Simulation summary

Compound, Symmetry, Case, expt., Theory, Remark, Result
Ga2SnSiS6, P1, -, -, GGA-PBEsol, -, max. longitudinal piezoelectric e coefficient 1.24 C/m²; maximum piezoelectric coupling k² of a plate's thickness-extension mode 31.8 %
KCu2VS4, Ama2, -, -, r²SCAN, -, ρ 3.24 g/cm³; energy relative to competing phases -4 meV/atom; cohesive energy per atom 4.11 eV atom⁻¹
LaAg5, F-43m, -, -, anisotropic Eliashberg theory in PBEsol, -, superconducting transition temperature from anisotropic Eliashberg theory 0.0 K
rhombohedral GeTe, -, -, -, r2SCAN+rVV10, -, calculated Kane energy at the minimum direct band gap 4.38 eV
SrGa2O4, Pnma, -, -, r²SCAN, -, total magnetic moment per atom 0.00 μ_B/atom
MgAu2O4, C2/c, -, -, HSE, -, calculated bandgap energy 2.83 eV
MgAlBO4, Pnma, -, -, HSE, -, formation enthalpy -2.90 eV atom⁻¹
tetragonal PbTiO3, -, "temperature: 300, bands: hse06, carriers: holes, doping: 19", -, derived from HSE06 and from r2SCAN's bands fitted to HSE06's (with spin-orbit coupling), -, calculated electronic band gap Eg with SOC included 3.19 eV
Na2SrPb, P6_3/mmc, -, -, HSE06 with spin-orbit coupling, -, "bandgap calculated using HSE06 with SOC 0.20 eV; E_inv (HSE06, negative for inverted bands) -1.24 eV"
Na4HgP2, R-3m, -, -, "an independent-particle absorption spectrum (r2SCAN+rVV10, shifted to HSE06's gap)", "by direct transitions alone, 0.48 eV above the indirect gap", absorption onset (α = 1 μm⁻¹) 2.07 eV
SnS, Pmn2_1, -, "SnS (orthorhombic, Pnma): band gap = 1.07 eV (ceramic)", HSE06+D3, -, calculated bandgap energy 1.08 eV
delafossite CuTaN2, R-3m, -, -, r²SCAN, -, ρ 9.14 g/cm³; energy relative to competing phases 147 meV/atom; cohesive energy per atom 6.04 eV atom⁻¹